With PBEsol, we obtain for a sulfur-for-nitrogen substitution (next to 1 Ga and 3 In) in ordered In0.5Ga0.5N (P3m1) (+1% biaxial strain in the (0001) plane (indexed on the ordered cell), 1 in 18) a lattice constant a of 3.388 Å, a lattice constant c of 5.576 Å, a mean distance from the doped site to its 4 nearest neighbours of 2.383 Å and a change in volume per atom of 2.194 %.
Calculations on NiAgIn3 (P3m1) with PBE yield a calculated band gap of 0.00 eV.
Calculations on an indium-for-copper substitution in BaLaCuBO5 (P4bm) (1 out of 4) with PBEsol yield a lattice constant a of 5.624 Å, a lattice constant c of 7.454 Å, a mean distance from the doped site to its 4 nearest neighbours of 2.069 Å and a change in volume per atom of 2.847 %.
Calculations on ordered SnS1.75Se0.25 (Pm) with PBE+D3(BJ) yield a mean spacing of the layers of 5.838 Å.
Calculations on the (001) face of Pt2Ni3 (C2/m) (8.3 Å slab) with PBEsol yield a surface energy of 2.49 J/m².
Calculations on the (110) face of NbNiSi (F-43m) (10.0 Å slab) with PBE yield a mean distance to the nearest neighbour of 2.399 Å, a distance between the film's outermost nuclei of 8.193 Å and a shortest distance between two atoms of 2.331 Å.
With PBEsol, we obtain for the (001) face of B32 NaTl (5.8 Å slab) a work function of 2.89 eV.
Calculations on a two-dimensional structure of ZrPI (P3m1) (4-layer slab) with PET-OMat-S+D3(BJ) (machine-learned potential) yield a cleavage energy of 0.50 J/m².
With PBEsol, we obtain for the (100) face of Ag2GeO3 (Pmmn) (9.1 Å slab) (remark: doubtful) a density of states within about 0.2 eV of the Fermi level of 0.102 states/eV per atom.
Calculations on HfZrTa2Nb2N6 (Cm) with MACE-MPA-0 (machine-learned potential) yield a volume of 11.1 Å³ per atom.
With revTPSS, we obtain for neutral antisite zirconium on the hafnium sublattice (site 2 of 2) in Hf2ZrTiO8 (P2) (simulation box of 36 atoms) a calculated widest gap near the Fermi level of 3.169 eV and a calculated gap between filled and empty levels of 3.169 eV.
With LDA, we obtain for As substituting for Si (site 2 of 5) in CSi5 (P3m1) (1 in 20) (remark: doubtful: it includes the strain energy of another functional's geometry) a substitution energy of 0.09 eV.
Calculations on a neutral silicon interstitial in LaPt2Si2 (I4/mmm) (simulation box of 25 atoms) with r2SCAN yield a density of states within about 0.4 eV of the Fermi level of 0.506 states/eV per atom.
Measurements on TiCoSi (Pnma) find a = 6.1 Å (powder, Guinier X-ray diffraction, on the paper's own axes). Calculations on TiCoSi (Pnma) with PBE yield a lattice constant a of 6.118 Å, a lattice constant b of 3.708 Å, a lattice constant c of 6.890 Å, a density of 5.733 g/cm³, a mean distance to the nearest neighbour of 2.393 Å and a shortest distance between two atoms of 2.283 Å.
With PBE, we obtain for the (010) face of BaH2 (Pnma) (4.1 Å slab) (remark: doubtful: it includes the strain energy of another functional's geometry) a surface energy of 0.39 J/m².
Calculations on a platinum-for-palladium substitution (site 1 of 2) in HfTaPd2Si4 (Pm) (with 12.5% platinum and -1% equibiaxial strain parallel to (100) in the ordered crystal's frame) with PBE yield a density of states within about 0.4 eV of the Fermi level of 0.378 states/eV per atom.